Calculations on CaSc2Au3 (P4/mmm) with DFT-r2SCAN yield a bulk modulus of 89 GPa.
When Mn3V2O8 (Cmce) is measured, the bulk modulus is 106 GPa (high-pressure X-ray diffraction to 12 GPa). Calculations on orthorhombic manganese(II) orthovanadate with DFT-r2SCAN yield a bulk modulus of 113 GPa.
With r2SCAN+U, we obtain for Ni3Fe4(PO4)6 (P-1) a bulk modulus of 119 GPa.
Measurements on Ni2GeO4 (Fd-3m) find a bulk modulus of 203 GPa. With DFT-r2SCAN, we obtain for spinel nickel orthogermanate a bulk modulus of 210 GPa.
With r2SCAN+rVV10, we obtain for URbO3Br (P21/m, no. 11) a bulk modulus of 31 GPa.
With DFT-r2SCAN, we obtain for La2O (R-3m) a bulk modulus of 50 GPa.
Calculations on ZrPd6Tl (P4/mmm) with DFT-r2SCAN yield a bulk modulus of 161 GPa.
With DFT-r2SCAN, we obtain for Al24PtTi7 (P4/mmm, no. 123) a bulk modulus of 118 GPa.
Calculations on MgBa2AsP (C2/m, no. 12) with DFT-r2SCAN yield a bulk modulus of 42 GPa.
Calculations on RhY16Si31 (Fmm2, no. 42) with DFT-r2SCAN yield a bulk modulus of 91 GPa.
With r2SCAN+rVV10, we obtain for RhGe7Te16 (C2, no. 5) a bulk modulus of 22 GPa.
Calculations on Zn4Mg6Ac (P-6m2, no. 187) with DFT-r2SCAN yield a bulk modulus of 52 GPa.
Calculations on CsNdS2 (P63/mmc) with r2SCAN+rVV10 yield a bulk modulus of 44 GPa.
Calculations on In2CuAgS4 (I-4, no. 82) with DFT-r2SCAN yield a bulk modulus of 66 GPa.
Calculations on Zn3Rh4Sb (I4/mmm, no. 139) with DFT-r2SCAN yield a bulk modulus of 194 GPa.
With DFT-r2SCAN, we obtain for SrPdCu (Pnma) a bulk modulus of 61 GPa.
With DFT-r2SCAN, we obtain for BeLi2GeO4 (I-4, no. 82) a bulk modulus of 110 GPa.
With r2SCAN+rVV10, we obtain for La3Ga5SnO14 (P321) a bulk modulus of 142 GPa.
Calculations on Ni2W (Immm, no. 71) with DFT-r2SCAN yield a bulk modulus of 277 GPa.
With r2SCAN+U, we obtain for double perovskite MnNiHo2O6 a bulk modulus of 200 GPa.
Calculations on Pt8La (I4/mmm, no. 139) with DFT-r2SCAN yield a bulk modulus of 203 GPa.
With r2SCAN+rVV10, we obtain for Ca4HgSe5 (R3m) a bulk modulus of 38 GPa.
Calculations on (C5H9N4)(CH3O3S)·H2O (P-1, no. 2) with r2SCAN+rVV10 yield a bulk modulus of 12 GPa.
Calculations on ZnRu2Nb (P4/mmm, no. 123) with DFT-r2SCAN yield a bulk modulus of 232 GPa.
With r2SCAN+rVV10, we obtain for La2Te5 (Cmcm, no. 63) a bulk modulus of 47 GPa.
With DFT-r2SCAN, we obtain for GaBi25O39 (P1, no. 1) a bulk modulus of 49 GPa.
With DFT-r2SCAN, we obtain for SnNb3H (Ama2, no. 40) a bulk modulus of 173 GPa.
With DFT-r2SCAN, we obtain for Cu3Au-type InPt3 a bulk modulus of 220 GPa.
Calculations on Tb2PbI2 (P-3m1, no. 164) with r2SCAN+rVV10 yield a bulk modulus of 25 GPa.
Calculations on SbSe (P-3m1, no. 164) with r2SCAN+D4 yield a bulk modulus of 32 GPa.
With DFT-r2SCAN, we obtain for Ta16ZrAl7O48 (Fmmm, no. 69) a bulk modulus of 254 GPa.
With DFT-r2SCAN, we obtain for CuRh2Zr (P4/mmm, no. 123) a bulk modulus of 200 GPa.